{"formula": "Be2MgHgSe4", "sg": "I-4", "xc": "r2SCAN meta-GGA", "calculated density [g/cm^3]": 5.319, "mean nearest-neighbour (NN) spacing [Å]": 2.341, "cell length a [Å]": 5.696, "cell length c [Å]": 10.75, "mean distance d_avg of the 4 nearest atoms from the Mg site [Å]": 2.572}
{"formula": "Sc4InB2S", "sg": "P-6m2", "xc": "LAK", "cell volume per atom [Å^3/atom]": 18.8}
{"formula": "TaTiCo", "sg": "Ima2", "xc": "vdW-DF3-opt2", "cell volume per atom [Å^3/atom]": 14.7}
{"formula": "ScBiSbInO6", "sg": "R3", "case": "at 8 GPa", "xc": "r2SCAN meta-GGA", "volumetric strain [%]": -11.79}
{"formula": "Zr2Sn", "sg": "Cmmm", "xc": "DFT (PBEsol)", "B_0 [GPa]": 111}
{"formula": "Sn2F3Br", "sg": "Cmcm", "case": "on the lattice of Sn2F3I", "xc": "DD-PBE0", "calculated band gap [eV]": 4.44}
{"formula": "defect stannite ZnGa2Se4", "sg": "I-42m", "case": "on the lattice of ZnAl2Se4", "experiment": "unstrained ZnGa2Se4 (defective stannite, I-42m): band gap = 2.32 eV (single crystal, 298 K, optical absorption)", "xc": "r2SCAN meta-GGA", "calculated band gap [eV]": 1.59}
{"formula": "TaPt3Zn2", "sg": "P4/mmm", "case": "on the lattice of VPt3Zn2", "xc": "r2SCAN meta-GGA", "lowest zone-centre optic mode frequency (negative when imaginary) [cm^-1]": 66.00}
{"formula": "AsPO2F6", "sg": "P-1", "xc": "rVV10", "Hill-averaged shear modulus G_H [GPa]": 7.54, "modulus of elasticity (Hill average) [GPa]": 19.39, "Poisson's ratio ν_H in the Hill approximation": 0.285}
{"formula": "GaAl3SbAs3", "sg": "R3m", "xc": "HSE06 hybrid DFT", "calculated smallest valence-to-conduction band gap at the same k-point [eV]": 1.389}
{"formula": "NbIrSi", "sg": "F-43m", "xc": "DFT (PBEsol)", "remark": "doubtful", "static ε_r": 29.6}
{"formula": "InGa3SbAs3", "sg": "Pm", "xc": "GFN1-xTB (tight binding)", "lowest zone-centre optic mode frequency (negative when imaginary) [cm^-1]": 19.83}
{"formula": "KPF6", "sg": "R-3", "experiment": "KPF6 (phase not stated): formation enthalpy = -2350.6 kJ/mol", "xc": "SevenNet-0 (machine-learned potential)", "formation energy per atom [eV/atom]": -2.74}
{"formula": "Cs3NaMoWO8", "sg": "P3m1", "case": "-1% biaxial strain in the (0001) plane", "xc": "DFT (PBEsol)", "strain energy [meV atom⁻¹]": 0.797, "half-trace of the in-plane stress tensor (compression negative) [GPa]": -0.645}
{"formula": "Hf3ScTi4As4", "sg": "I4mm", "xc": "r2SCAN meta-GGA", "cell volume per atom [Å^3/atom]": 17.3}
{"formula": "AgHgPS4", "sg": "Pc", "xc": "r2SCAN meta-GGA", "cell volume per atom [Å^3/atom]": 22.3}
{"formula": "Ag4TeS7", "sg": "P1", "case": "+2.4% biaxial strain in the (001) plane", "xc": "DFT (PBEsol)", "strain energy [meV atom⁻¹]": 5.292, "half-trace of the in-plane stress tensor (compression negative) [GPa]": 1.696}
{"formula": "Ag4IrCu", "sg": "I422", "xc": "LAK", "remark": "doubtful: it includes the strain energy of another functional's geometry", "formation energy per atom [eV/atom]": 0.34}
{"formula": "Bi2O2Se", "sg": "I4/mmm", "case": "at 5 GPa", "experiment": "Bi2O2Se (I4/mmm) at ambient pressure: volume = 18.49 Å³/atom (diffraction)", "xc": "DFT-LDA", "cell volume per atom [Å^3/atom]": 16.9}
{"formula": "TaNb2C2", "sg": "R-3m", "xc": "HSE03", "calculated band gap [eV]": 0.00}
{"formula": "Cu2MgGeTe4", "sg": "I-4", "xc": "HSE06 hybrid DFT", "conduction-band effective mass [m₀]": 0.24}
{"formula": "NbNi2", "sg": "Immm", "xc": "vdW-DF-C09", "calculated band gap [eV]": 0.00}
{"formula": "MoW3C4", "sg": "Cm", "xc": "HSE06 hybrid DFT", "formation energy per atom [eV/atom]": 0.38}
{"formula": "Ti2VC2Si", "sg": "P63mc", "xc": "HSE06 hybrid DFT", "density of states N(E) averaged over approximately E_F ± 0.4 eV [states/eV per atom]": 0.315}